compound, symmetry, system, theory, remark, result, measured
orthorhombic Y2O3, Pbcn, "(010) facet, 8.7 Å film", rSCAN, doubtful: it includes the strain energy of another functional's geometry, specific surface energy 1.59 J/m², "Y2O3 (cubic, Ia-3): mean surface energy 1.66 J/m² (surface enthalpy)"
GaBP2, R3m, "(11-20) surface, 3.5 Å film", LDA, -, mean NN distance 1.964 Å; distance between the top and bottom atomic planes of the slab 2.491 Å; shortest interatomic distance 1.845 Å, -
LiAlS2, R3m, -, HSE06, -, calculated band-gap energy 2.56 eV, -
cubic Mo, Im-3m, -, PBEsol, -, density of states N(E) averaged over approximately EF ± 0.2 eV 0.623 states/eV per atom; average electron speed at the Fermi level 7.850 10⁵ m/s, -
Co23B6, Fm-3m, -, vdW-DF-cx, -, density of states N(E) averaged over approximately EF ± 0.4 eV 1.148 states/eV per atom; electron spin polarization in an energy window around EF -53.76 %; maximum site-projected spin moment 1.862 μB, -
tetragonal Cd2SSe, P-4m2, "neutral selenium-on-cadmium antisite, 32-atom cell, from the pure elements", PBEsol, -, defect formation enthalpy ΔHf 2.74 eV, -
orthorhombic Pb8AuAg, C222, -, EAM (force field), -, V/N 29.7 Å^3/atom, -
rutile-type SiO2, -, -, GLLB-SC, -, calculated minimum direct band gap 8.396 eV, "optical gap 8.75 eV (single crystal, 290 K, optical absorption threshold)"